DFT results

PET-OMat-S (machine-learned potential) predicts that Sn2Ni3Ag3 (space group #6) has a lowest optical phonon at the zone centre (negative if imaginary) of 48.80 cm⁻¹. GLLB-SC gives Al3As2PO12 (space group #5) (+1.6% strain applied along the [001] axis) (remark: doubtful) a hole mass (harmonic mean over directions) of 8.688 m_e. DFT-PBEsol gives AlInLi2Se4 (space group #82) a lattice constant a of 5.902 Å, a lattice constant c of 11.19 Å, a density of 4.019 g/cm³ and a mean distance to the nearest neighbour of 2.455 Å. DFT-PBE gives Tb5Co2Pb (space group I4/mcm) a volume of 25.1 Å³/atom. DFT-PBE gives BaSrMg4Bi4 (space group P-3m1) (-1.2% uniaxial strain along [1-100]) a lattice constant a of 4.846 Å, a lattice constant c of 16.41 Å, a density of 5.717 g/cm³, a mean distance to the nearest neighbour of 3.072 Å, a shortest distance from Ba to its first shell of neighbours of 3.579 Å and a longest distance from Ba to its first shell of neighbours of 3.589 Å. PET-MAD-S 1.6 (machine-learned potential) gives 4H-carbon (remark: without LO-TO splitting) a top optical phonon of 1300 cm-1. Experimentally, C (diamond, Fd-3m) has a highest zone-centre phonon of 1333 cm⁻¹ (single crystal, confocal micro-Raman). DFT-PBEsol gives ordered CdSe0.5Te0.5 (space group #156) (biaxially strained by +1.6% in the (0001) plane) a strain normal to the (0001) plane of -1.339 %. PET-OMat-S+D3(BJ) (machine-learned potential) gives In6Ga2Se5S3 (space group Pm) (-0.8% biaxial strain in the (001) plane) a volume of 26.8 Å³/atom. DFT-PBEsol gives Bi2Pb3 (space group #164) a volume of 35.9 Å³/atom. PBE+SOC predicts that a 2D sheet of ordered Cd0.5Zn0.5F2 (+3.6% uniaxial strain along the shortest lattice vector) has a computed band gap of 3.95 eV. PBE+U predicts that Nb4Gd9As (space group #194) has a lattice constant a of 9.659 Å and a lattice constant c of 9.643 Å. GW (G₀W₀@PBE) predicts that CdI2-type magnesium chloride has a computed smallest direct gap of 8.172 eV. In the lab, MgCl2 (R-3m) shows a band gap of 7.5 eV (estimated from Cl K X-ray emission and absorption spectra). rVV10 predicts that TaVSn2S6TeSe (space group P3m1) has a density of states within about 0.4 eV of the Fermi level of 0.399 states/eV per atom, a spin polarisation near the Fermi level of 38.85 % and a largest spin moment on one atom of 1.153 μB. DFT-r2SCAN predicts that VMoS3Se (space group #156) (remark: doubtful: it includes the strain energy of another functional's geometry) has an energy of formation of -0.94 eV/atom. SevenNet-l3i5 (machine-learned potential) predicts that strontium pyroniobate (Sr2Nb2O7) (space group #36) has a volume of 14.5 Å³/atom. As measured, it has a volume of 13.58 Å³/atom (diffraction). DFT-PBEsol gives ordered LiBr0.75Cl0.25 (space group #221) a computed band gap of 5.27 eV. DFT-r2SCAN gives NbHf5C6 (space group #12) (under biaxial strain of +2.4% in the (001) plane, other dimensions fixed) a density of states within about 0.4 eV of the Fermi level of 0.170 states/eV per atom, an energy relative to the unstrained cell of 27.13 meV/atom and a mean in-plane stress, positive in tension of 14.29 GPa. DFT-PBE predicts that NiCo2Rh (space group #25) (ε = +2.4% along [010], all other strain components zero) has a net moment of 1.22 μB/atom. DFT-PBEsol predicts that wurtzite beryllium sulfide has a static permittivity of 7.2. DFT-PBE gives AlAgCs2Br6 (space group #225) a volume of 32.8 Å³/atom. DFT (LDA) predicts that Ga4N3As (space group #156) (+3% strain applied along the [1-100] axis) has a lattice constant a of 3.376 Å, a lattice constant c of 11.19 Å, a density of 6.059 g/cm³, a mean distance to the nearest neighbour of 1.992 Å, a shortest distance from As to its first shell of neighbours of 2.290 Å and a longest distance from As to its first shell of neighbours of 2.455 Å. DFT-PBE predicts that half-Heusler SnCuMg has an energy of formation of -0.18 eV/atom. PET-MAD-S 1.6 (machine-learned potential) predicts that ordered Mg0.5Zn0.5O (space group #156) has a volume of 11.8 Å³/atom. DFT (LDA) predicts that a 2D sheet of zinc oxide (ZnO) has an ionization energy of 4.30 eV.